Simulation summary

Calculations on Sn5S3Se7 (Cm) with PBE+D3(BJ) yield an atomic volume of 24.7 A^3/atom.

With PET-OMat-S (machine-learned potential), we obtain for CsLaTi2S6 (P-6m2) (at 3 GPa) an atomic volume of 21.2 A^3/atom.

With r2SCAN, we obtain for LaN$_{2}$Sc (P4/mmm) an atomic volume of 15.4 A^3/atom.

Calculations on LaO$_{6}$RbSn$_{2}$ (P4/mmm) ((100) plane strained biaxially by -0.75%) with PBEsol yield an atomic volume of 13.4 A^3/atom.

With PBE+D3(BJ), we obtain for NbS$_{4}$W (P$\bar{6}$m2) an atomic volume of 18.0 A^3/atom.

With PET-MAD-S 1.6 (machine-learned potential), we obtain for BaF$_{8}$Sr$_{3}$ (Pm$\bar{3}$m) an atomic volume of 17.1 A^3/atom.

In experiments on Co2Ta (Fd-3m), the volume is 12.59 Å³/atom (diffraction). With r2SCAN, we obtain for Co$_{2}$Ta (Fd$\bar{3}$m) (remark: doubtful) an atomic volume of 12.8 A^3/atom.

With PBEsol, we obtain for HfO$_{8}$Zr$_{3}$ (I$\bar{4}$2m) an atomic volume of 11.1 A^3/atom.

With PBEsol, we obtain for CIn$_{2}$Te (R3m) ((0001) plane strained biaxially by -2%) an atomic volume of 23.6 A^3/atom.

Experimentally, Ga3Ta (I4/mmm) at ambient pressure has a volume of 16.05 Å³/atom (diffraction). With PET-OMat-S (machine-learned potential), we obtain for Ga$_{3}$Ta (I4/mmm) (external pressure of 9 GPa) an atomic volume of 15.1 A^3/atom.

With PBEsol, we obtain for KMgBi (P4/nmm) an atomic volume of 33.0 A^3/atom.

Calculations on Mo$_{5}$N$_{6}$Ta (P$\bar{6}$m2) with PBE yield an atomic volume of 10.3 A^3/atom.

Calculations on GaN$_{5}$Sc$_{2}$Y$_{2}$ (R3m) with SevenNet-l3i5 (machine-learned potential) yield an atomic volume of 12.5 A^3/atom.

Calculations on CaLaO$_{6}$Ru$_{2}$ (Fm$\bar{3}$m) with SevenNet-l3i5 (machine-learned potential) yield an atomic volume of 12.4 A^3/atom.

With PBEsol, we obtain for AgAl$_{2}$Cu (P$\bar{6}$m2) ((10$\bar{1}$0) plane strained biaxially by +2%) an atomic volume of 15.1 A^3/atom.

Calculations on Al$_{2}$GaN$_{3}$ (I$\bar{4}$m2) with PBEsol yield an atomic volume of 10.8 A^3/atom.

In experiments on Lu2Pd2Pb (P4/mbm), the volume is 21.07 Å³/atom (diffraction). Calculations on Lu2Pd2Pb (P4/mbm) with PET-OMat-S (machine-learned potential) yield an atomic volume of 21.7 A^3/atom.

Calculations on CoGe$_{6}$Ni$_{2}$ (I4/mmm) ((001) plane strained biaxially by -1%) with MACE-MPA-0 (machine-learned potential) yield an atomic volume of 15.6 A^3/atom.

With rigid-ion Morse (force field), we obtain for GeO$_{6}$Si$_{2}$ (C2) ((010) plane strained biaxially by -1.6%) an atomic volume of 13.3 A^3/atom.

In experiments on unstrained NiAs2 (Pnnm), the volume is 16.29 Å³/atom (diffraction). Calculations on nickel diarsenide (C2/c) (uniaxially strained by +3% along [001]) with PBE yield an atomic volume of 18.3 A^3/atom.

With r2SCAN, we obtain for Pb$_{4}$S$_{2}$SeTe (Pmmm) an atomic volume of 29.6 A^3/atom.

With MACE-MPA-0 (machine-learned potential), we obtain for MgNiO$_{2}$ (R$\bar{3}$m) an atomic volume of 9.7 A^3/atom.

With LDA, we obtain for MoN$_{2}$Ti (P$\bar{6}$m2) ((0001) plane strained biaxially by +0.8%) an atomic volume of 9.6 A^3/atom.

When unstrained Pb4Pt (P4/nbm) is measured, the volume is 26.55 Å³/atom (diffraction). Calculations on Pb$_{4}$Pt (P4/nbm) ((100) plane strained biaxially by -2.25%) with PBEsol yield an atomic volume of 25.9 A^3/atom.

With r2SCAN, we obtain for CaF$_{3}$Hg (R3c) an atomic volume of 16.5 A^3/atom.

With PBEsol, we obtain for MoN$_{4}$Nb$_{2}$Zr (P$\bar{3}$m1) ((11$\bar{2}$0) plane strained biaxially by -2%) an atomic volume of 10.5 A^3/atom.

Calculations on NbSi$_{4}$Ti$_{3}$ (Pm) with LDA yield an atomic volume of 14.4 A^3/atom.

Measurements on Zr (P63/mmc) find a volume of 23.28 Å³/atom (diffraction). With PBE, we obtain for alpha-zirconium (P6$_{3}$/mmc) an atomic volume of 23.4 A^3/atom.

Calculations on Ba$_{2}$O$_{6}$SnTi (P4/mmm) with r2SCAN yield an atomic volume of 13.5 A^3/atom.

With PBE, we obtain for CoGeNiSi (Pmc2$_{1}$) (uniaxially strained by +1.5% along [100]) an atomic volume of 12.8 A^3/atom.

With PBE, we obtain for Co$_{2}$FeMn (P2/m) an atomic volume of 11.6 A^3/atom.

Calculations on S$_{3}$SeW$_{2}$ (Cm) (external pressure of 3 GPa) with GFN1-xTB (tight binding) yield an atomic volume of 16.6 A^3/atom.